{"formula": "alpha-elemental tantalum", "case": "(111) slab, t_film = 3.8 Å", "observed": "Ta (bcc, Im-3m): mean surface energy = 2.9 J/m² (value for 0 K)", "xc": "ADP (force field)", "surface energy γ [J m-2]": 3.5}
{"formula": "cobalt nickel silicide (CoNiSi2)", "sg": "Pmn21", "xc": "DFT-r2SCAN", "remark": "doubtful: it includes the strain energy of another functional's geometry", "formation energy from the elements [eV per atom]": -0.5}
{"formula": "Cs2Rb2WSeO6", "sg": "P3", "xc": "PET-OMat-S+D3(BJ) (machine-learned potential)", "B0 [GPa]": 20}
{"formula": "LiBiCl2Br2", "sg": "Cmmm", "case": "two-dimensional crystal, 3-layer slab", "xc": "PBEsol+D3(BJ)", "electron affinity [eV]": 4.1}
{"formula": "lithium gallium disulfide", "sg": "Pna21", "case": "(010) slab, t_film = 11.8 Å", "xc": "DFT-PBEsol", "electron affinity [eV]": 3.5}
{"formula": "magnesium zinc selenide (MgZn2Se3)", "sg": "Imm2", "xc": "DFT-PBEsol", "volume per atom [Å³ per atom]": 24}
{"formula": "2H-carborundum", "sg": "P63mc", "case": "(10-10) slab, 13.4 Å slab, dangling bonds saturated with H", "observed": "bulk SiC (3C, F-43m): smallest direct gap = 6.0 eV (298 K)", "xc": "WC", "theoretical minimum direct energy gap [eV]": 2.835}
{"formula": "Nb3Te4", "sg": "P63/m", "case": "(0001) surface, 5.5 Å film", "xc": "DFT-PBE", "surface energy γ [J m-2]": 0.7}
{"formula": "YSc2N3", "sg": "C2/m", "case": "(010) surface, 9.9 Å film", "xc": "DFT-r2SCAN", "electron affinity [eV]": 2.0}
{"formula": "aluminium metaphosphate", "sg": "Cc", "xc": "PBE+D3", "electron band mass [m₀]": 0.80}
{"formula": "intermetallic Fe7CoNi6", "sg": "P4/mmm", "xc": "AM05", "N(E) within ~0.4 eV of EF [states/eV per atom]": 0.978, "spin polarisation of the electronic states near the Fermi level [%]": -17.35, "largest local magnetic moment (spin contribution) [Bohr magnetons]": 2.532}
{"formula": "intermetallic W3Mo2", "sg": "Fmmm", "case": "Nb_W defect (next to 2 Mo and 6 W), 8.33% Nb-doped", "xc": "DFT-PBEsol", "N(E) within ~0.4 eV of EF [states/eV per atom]": 0.554}
{"formula": "magnesium hafnium zirconium oxide (Mg2HfZrO6)", "sg": "R3", "xc": "MACE-MPA-0 (machine-learned potential)", "Voigt–Reuss–Hill shear modulus [GPa]": 71.49, "isotropic Young's modulus in the Voigt–Reuss–Hill (VRH) scheme [GPa]": 183.4, "Γ-point frequency of the computational cell's topmost phonon branch [cm^-1]": 633.0, "mixing enthalpy with respect to R-3 MgHfO3 and R-3 MgZrO3 [meV atom⁻¹]": 0.811, "Poisson's ratio (Hill)": 0.283, "vL (polycrystal) [km/s]": 6.399}
{"formula": "CdAl2Se4", "sg": "Fd-3m", "observed": "CdAl2Se4 (I-4): band gap = 3.08 eV (13 K, optical energy gap)", "xc": "r2SCANh", "theoretical largest spacing between adjacent energy levels near the Fermi level [eV]": 2.695, "theoretical HOMO-LUMO gap [eV]": 2.695}
{"formula": "scandium indium telluride (ScIn3Te4)", "sg": "I-42m", "case": "(100) slab, t_film = 4.1 Å", "xc": "DFT (LDA)", "mean nearest-neighbour distance [Å]": 2.903, "vertical distance between the film's topmost and bottommost nuclei [Å]": 2.835, "closest atom–atom distance [Å]": 2.758}
{"formula": "Ca6As2ICl2Br3", "sg": "Pmm2", "xc": "DFT-PBEsol", "mixing enthalpy with respect to P-4m2 Ca6As2Cl3Br3 and P-4m2 Ca6As2I3Br3 [meV atom⁻¹]": 6.173}
{"formula": "scheelite-type PbWO4", "sg": "I41/a", "case": "(001) surface, 6.0 Å film", "xc": "PBE0@PBE", "electron affinity [eV]": 2.6}
{"formula": "hafnium tantalum niobium nitride (HfTa2Nb3N6)", "sg": "Cm", "xc": "DFT-PBE", "mass density [g/cm^3]": 11.35, "mean nearest-neighbour distance [Å]": 2.192, "lattice parameter a [Å]": 16.33, "cell length b [Å]": 3.125, "c-axis length [Å]": 5.470, "cell angle beta (conventional cell) [deg]": 108.8}
{"formula": "β-H2CoO2", "case": "two-dimensional crystal, layer count 1", "xc": "DFT-HSE06", "net magnetic moment μ [μ_B/atom]": 0.6}
{"formula": "In2Al5AsSb6", "sg": "Cm", "xc": "PET-MAD-S 1.6 (machine-learned potential)", "θD from the mean sound velocity [K]": 253.2}
{"formula": "Bi4Te5S", "case": "sheet", "xc": "DFT-PBEsol", "formation energy from the elements [eV per atom]": -0.2}
{"formula": "titanium orthosilicate", "sg": "Cmmm", "case": "(100) slab, t_film = 6.2 Å", "xc": "DFT-PBEsol", "surface energy γ [J m-2]": 0.6}
{"formula": "HfTa2C3", "sg": "I4/mmm", "xc": "r2SCAN+SOC", "volume per atom [Å³ per atom]": 11}
{"formula": "Hf3Si3N8", "sg": "R3", "xc": "DFT-PBEsol", "volume per atom [Å³ per atom]": 12}
{"formula": "tetragonal strontium titanium trioxide", "observed": "SrTiO3 (perovskite, Pm-3m): bulk modulus = 174 GPa (isotropic aggregate)", "xc": "rigid-ion Morse (force field)", "remark": "doubtful", "B0 [GPa]": 169}
{"formula": "ilmenite-type magnesium metastannate", "case": "(11-20) slab, t_film = 8.0 Å", "xc": "r2SCAN+D3(BJ)-ATM", "theoretical minimum direct energy gap [eV]": 1.971}
{"formula": "ZrTiGe2Si2", "sg": "C2", "xc": "DFT-PBE", "N(E) within ~0.4 eV of EF [states/eV per atom]": 0.355}
{"formula": "BiSbS3", "sg": "Cm", "case": "sheet, 1 layer", "xc": "PBE+D3(BJ)", "remark": "doubtful", "electron affinity [eV]": 5.1}
{"formula": "In2NP", "case": "thin film exposing the (100) face, thickness t ≈ 8 Å (ordered-cell indices)", "xc": "DFT (LDA)", "electron affinity [eV]": 4.7}
{"formula": "scandium orthotantalate", "sg": "I-4m2", "xc": "DFT-PBEsol", "average high-frequency dielectric constant": 4.803, "n_avg (long-wavelength limit, mean over directions)": 2.192, "ne − no": -0.087}
{"formula": "yttrium diboride", "sg": "Cmmm", "xc": "DFT-r2SCAN", "N(E) within ~0.4 eV of EF [states/eV per atom]": 0.292}
{"formula": "CsRbK2Se6", "sg": "Cm", "xc": "PET-OMat-S+D3(BJ) (machine-learned potential)", "formation energy from the elements [eV per atom]": -0.8}